First-principles data

GW (G₀W₀@r2SCAN) predicts that BaNd2PtO5 (space group P4/mbm, no. 127) (remark: 4f levels left out) has a calculated Eg^dir of 4.21 eV, a VBM quasiparticle weight Z of 0.77, a Z factor at the conduction band edge of 0.83, a calculated band gap in the presence of spin-orbit coupling of 3.92 eV and a calculated direct band gap with SOC of 4.04 eV.

HSE predicts that RbSr2US5 (space group Immm, no. 71) has a calculated Eg^dir of 2.09 eV.

HSE gives RuC4O4F6 (space group P-1, no. 2) a calculated Eg^dir of 2.11 eV.

HSE gives CaRh3O6 (space group P2_1/m, no. 11) a calculated Eg^dir of 1.40 eV.

r²SCAN gives NaRa4B3N6 (space group Im-3m) a calculated Eg^dir of 3.06 eV and a calculated band gap in the presence of spin-orbit coupling of 1.74 eV.

HSE predicts that Rb3YU2Se6 (space group C2/m, no. 12) has a calculated Eg^dir of 1.26 eV.

HSE gives Na3AcBi2S6 (space group C2/m, no. 12) a calculated Eg^dir of 3.18 eV, a calculated band gap in the presence of spin-orbit coupling of 2.31 eV and a calculated direct band gap with SOC of 2.44 eV.

HSE predicts that SrMgNiF6 (space group P-31c, no. 163) has a calculated Eg^dir of 6.64 eV.

HSE gives LiDyTe2 (space group P-3m1, no. 164) (remark: 4f levels left out) a calculated Eg^dir of 2.37 eV, a calculated band gap in the presence of spin-orbit coupling of 1.17 eV and a calculated direct band gap with SOC of 2.15 eV.

HSE gives TlCeO(PO4) (space group C2/c, no. 15) a calculated Eg^dir of 3.00 eV, a calculated band gap in the presence of spin-orbit coupling of 2.90 eV and a calculated direct band gap with SOC of 2.90 eV.

HSE gives SrCdCl4 (space group I4_1/a, no. 88) a calculated Eg^dir of 5.43 eV and a calculated band gap in the presence of spin-orbit coupling of 5.41 eV.

HSE predicts that Na4B2O5 (space group C2/c, no. 15) has a calculated Eg^dir of 5.70 eV and a calculated band gap in the presence of spin-orbit coupling of 5.67 eV.

HSE gives SnV3S6 (space group P6322) a calculated Eg^dir of 0.73 eV.

HSE gives K2CaCdAs2 (space group P-4m2, no. 115) a calculated Eg^dir of 1.40 eV and a calculated band gap in the presence of spin-orbit coupling of 1.31 eV.

HSE gives Cs2LiCuCl4 (space group Fddd, no. 70) a calculated Eg^dir of 4.44 eV and a calculated band gap in the presence of spin-orbit coupling of 4.42 eV.

Experimentally, Cs2SnIBr5 (alloy, Fm-3m) has an optical gap of 2.36 eV (film, UV-vis-NIR absorption edge) and a band gap of 2.36 eV (film, optical absorption edge). HSE gives Cs2SnIBr5 (space group I4mm, no. 107) a calculated Eg^dir of 1.79 eV, a calculated band gap in the presence of spin-orbit coupling of 1.57 eV and a calculated direct band gap with SOC of 1.57 eV.